{"compound": "ordered AlP₀.₅As₀.₅", "space_group": "#29", "method": "PBEsol", "theoretical direct band gap [eV]": 0.689}
{"compound": "Pb₂NaRbAs₂", "space_group": "#156", "method": "HSE06", "theoretical direct band gap [eV]": 0.764}
{"compound": "Ca₂PN₃", "space_group": "#64", "system": "(001) slab, 5.6 Å thick layer", "method": "HISS", "theoretical direct band gap [eV]": 3.630}
{"compound": "Ba4Bi2O", "space_group": "I4mm", "method": "r2SCAN", "theoretical direct band gap [eV]": 0.924}
{"compound": "ordered In₀.₅Ga₀.₅S", "space_group": "#8", "system": "atomically thin sheet, layer number N = 1", "method": "HSE03", "theoretical direct band gap [eV]": 3.149}
{"compound": "ordered Cd₀.₅Hg₀.₅Te", "space_group": "#156", "system": "(112̄0) slab, 4.6 Å thick layer", "method": "HSE06", "theoretical direct band gap [eV]": 2.602}
{"compound": "ordered MoS₁.₅Te₀.₅", "space_group": "#10", "system": "atomically thin sheet, 3-layer", "method": "SCAN+rVV10", "theoretical direct band gap [eV]": 1.424}
{"compound": "BiNO4", "space_group": "Aem2", "system": "sheet, 1 layer", "method": "r²SCAN+D3(BJ)-ATM", "theoretical direct band gap [eV]": 3.497}
{"compound": "4H-cadmium(II) bromide", "system": "atomically thin sheet, 2-layer", "measured": "bulk CdBr2 (R-3m): band gap = 4.5 eV", "method": "HSE06+D3", "theoretical direct band gap [eV]": 4.328, "directionally averaged hole effective mass (harmonic mean) [m0]": 1.083}
{"compound": "CdBaOPo", "space_group": "#186", "system": "(112̄0) slab, 6.7 Å thick layer", "method": "HSE06", "theoretical direct band gap [eV]": 2.397}
{"compound": "TiIn₂F₆", "space_group": "#12", "system": "(010) slab, 3.8 Å thick layer", "method": "HSE06", "theoretical direct band gap [eV]": 3.707}
{"compound": "Mg₂SrF₆", "space_group": "#162", "method": "GAM", "theoretical direct band gap [eV]": 7.226}
{"compound": "Zn₃CdSe₂Te₂", "space_group": "#156", "method": "HISS", "theoretical direct band gap [eV]": 1.175, "directionally averaged hole effective mass (harmonic mean) [m0]": 0.342}
{"compound": "zinc(II) selenide", "space_group": "#59", "measured": "ZnSe (cubic, F-43m): band gap = 2.67 eV (300 K)", "method": "HSE12s", "theoretical direct band gap [eV]": 2.585}
{"compound": "SnCsSbBr₆", "space_group": "#149", "method": "N12-SX", "theoretical direct band gap [eV]": 3.376}
{"compound": "magnesium molybdate", "space_group": "#15", "system": "atomically thin sheet, 2-layer", "measured": "bulk MgMoO4 (C2/m): band gap = 4.97 eV (single crystal, optical absorption edge)", "method": "r²SCAN+D3(BJ)-ATM", "theoretical direct band gap [eV]": 3.530}